First-principles data

Compound	Space group	System	experimental value	Method	Remark	Result
antifluorite Li₂Te	-	-	-	r2SCAN	-	reciprocal of the direction-averaged inverse hole effective mass 0.499 m₀
Ba₂STe	No. 166	-0.75% (0001) biaxial strain	-	PBEsol+D3	-	calculated bandgap 1.3 eV
Pb₂V	No. 180	-	-	PBEsol	-	net magnetization 0.4 μ_B/atom
Zr2Ni	I4/mcm	at 2 GPa	-	EAM (force field)	-	lowest optical phonon frequency at Γ (imaginary shown as negative) 97.47 1/cm
SrPb₂P₂O₈	No. 166	same cell size and shape as Ba₂SrP₂O₈	-	revTPSS	-	calculated minimum direct band gap 4.005 eV
Al4Te2SeS	P3m1	+3% biaxial strain in the (0001) plane	-	PBE+D3	-	volume 29 Å³/atom
SnInAg₂	No. 156	-	-	LDA	doubtful: it includes the strain energy of another functional's geometry	ΔEf 0.1 eV per atom
SrSe2	I4/mcm	on the lattice of SrS2	-	PBEsol	-	lowest optical phonon frequency at Γ (imaginary shown as negative) -45.37 1/cm
In4Te2SeS	P3m1	-1.5% biaxial strain in the (0001) plane	-	PBE+D3(BJ)	-	volume 31 Å³/atom
BaAl2HfO6	P4/mmm	-	-	MS2	-	calculated bandgap 2.2 eV
Li2RhAl	F-43m	-	volume 13.57 Å³/atom (diffraction)	PET-MAD-S 1.6 (machine-learned potential)	-	volume 13 Å³/atom
Ba3HfTi2O9	Pmm2	-0.8% biaxial strain in the (001) plane	-	r2SCAN	-	distance from Hf to its farthest first-shell neighbor 2.093 Å; strain component in the direction normal to (001) 0.706 %
In₂TlKC₂	No. 187	-	-	PBE	-	electronic DOS in a window of about ±0.2 eV centered on the Fermi energy 0.225 states/eV per atom
AgIn3	Immm	-	-	LDA	doubtful: it includes the strain energy of another functional's geometry	ΔEf 0.0 eV per atom
VNdO₃	No. 221	-	-	PBEsol	-	ΔEf -3.0 eV per atom
Co₃PdSi₈	No. 65	-	-	LDA	-	density ρ 5.448 g cm⁻³; avg. NN distance rNN 2.285 Å; cell parameter a 7.569 Å; lattice constant b 10.88 Å; lattice parameter c 3.761 Å; average Pd-site bond length (8 nearest neighbors) 2.432 Å
SnSiGe₂	No. 156	under biaxial strain of +1.5% in the (0001) plane, other dimensions fixed	-	PET-OMat-S (machine-learned potential)	-	E_strained − E_unstrained 4.885 meV per atom; mean in-plane stress σ∥ (positive = tensile) 1.940 GPa
ZrSi3O8	Fmm2	-2% uniaxial strain along [001]	-	PET-MAD-S 1.6+D3(BJ) (machine-learned potential)	-	E_strained − E_unstrained 1.447 meV per atom; σ_uniaxial (tensile > 0) -1.130 GPa
GeSe₂	No. 164	same cell size and shape as TiSe₂	-	r2SCAN+rVV10	doubtful	⟨vF⟩ 3.425 10⁵ m/s
ReSeTe	P-6m2	on the lattice of WSeTe	-	rev-vdW-DF2	-	net magnetization 0.1 μ_B/atom
GaP	No. 166	-	GaP (F-43m): band gap 2.26 eV (300 K)	GW (G0W0 from PBE)	-	calculated bandgap 1.3 eV
CoLiCsF₄	No. 123	-	-	PBE	-	volume 17 Å³/atom
AlMo₃	No. 71	sheared by +3% between the [010] and [001] axes	-	r2SCAN	-	avg. NN distance rNN 2.658 Å; smallest first-neighbour distance of aluminum 2.717 Å; distance from Al to its farthest first-shell neighbor 3.177 Å
gamma-GeTe	Pnma	-	-	LDA	-	calculated minimum direct band gap 0.479 eV
SiO2	Ima2	+0.75% biaxial strain in the (100) plane	unstrained SiO2 (hexagonal quartz-like): density 2.65 g/cm³	PBEsol	-	cell parameter a 9.813 Å; lattice constant b 8.634 Å; lattice parameter c 5.161 Å; density ρ 1.825 g cm⁻³; avg. NN distance rNN 1.614 Å; smallest first-neighbour distance of oxygen 1.608 Å
NbVC₂	No. 187	under biaxial strain of -4.5% in the (0001) plane, other dimensions fixed	-	PBE	-	net magnetization 0.1 μ_B/atom
InBaKP₂	No. 115	-	-	LDA	doubtful	electronic DOS in a window of about ±0.2 eV centered on the Fermi energy 0.168 states/eV per atom
SnTiS₄	No. 119	external pressure of 1.5 GPa	-	PBE	-	cell parameter a 4.906 Å; lattice parameter c 11.90 Å; density ρ 3.419 g cm⁻³; avg. NN distance rNN 2.434 Å; smallest first-neighbour distance of sulfur 2.364 Å; distance from S to its farthest first-shell neighbor 2.528 Å
NbFeSe₄	No. 187	uniaxial ε_[112̄0] = +1.5%, ε⊥ = 0	-	LDA	-	net magnetization 0.2 μ_B/atom
Zr₄ZnMgO₁₀	No. 38	-	-	r2SCAN	-	bulk modulus K 157 GPa
Pt₃Co₃Fe₂	No. 115	+2.4% strain applied along the [001] axis	-	r2SCAN	-	net magnetization 1.6 μ_B/atom
GaSb	P63/mmc	-	-	r2SCAN	-	electronic DOS in a window of about ±0.2 eV centered on the Fermi energy 0.544 states/eV per atom; ⟨vF⟩ 9.945 10⁵ m/s